chalcopyrite ZnGeAs2 in I-42d, on the r2SCAN structure | QSGW with the vertex | calculated band gap: 1.2 eV; vs expt.: band gap 1.16 eV (chalcopyrite)
Ni3TeO6 in R3 | RPBE | formation energy: -0.7 eV/atom; vs expt.: formation enthalpy -1265 kJ/mol, or -1.311 eV/atom (powder, 298 K, transpiration vapour pressure)
Na3WO4Cl in P4/nmm | r2SCANh | volume: 16 Å³/atom; vs expt.: volume 16.83 Å³/atom (293 K, diffraction)
calcite-type cobalt carbonate | BEEF-vdW, with its ensemble's spread | formation energy: -1.1 eV/atom; vs expt.: formation enthalpy -172.7 kcal/mol (298 K)
HgCl2 (mercury(II) chloride) in Pnma, based on the r²SCAN-rVV10 crystal structure | G0W0 and the Bethe-Salpeter equation, for the lowest exciton, which may be dark or indirect | calculated optical gap: 4.61 eV; vs expt.: band gap 4.4 eV
α-bismuth | BEEF-vdW | isotropic shear modulus: 11.5 GPa | isotropic Young's modulus: 29.8 GPa | isotropic Poisson's ratio: 0.299 | elastic constant C11: 59.1 GPa | elastic constant C12: 19.8 GPa | elastic constant C13: 16.8 GPa; vs expt.: shear modulus 12.35 GPa, Young's modulus 32 GPa (rhombohedral), Poisson's ratio 0.33 (293 K, isotropic solid), C11 62.3 GPa (trigonal, single crystal, 298 K), C12 24.9 GPa (single crystal, 295 K), C13 24.5 GPa (single crystal, 301 K, adiabatic)
rock-salt europium monoxide | PBEsol | longitudinal speed of sound: 4.77 km/s | transverse speed of sound: 2.80 km/s | Debye temperature: 370 K; vs expt.: Debye temperature 350 K
vacancy-ordered double perovskite cesium hexabromostannate in Fm-3m | SCAN | volume: 36 Å³/atom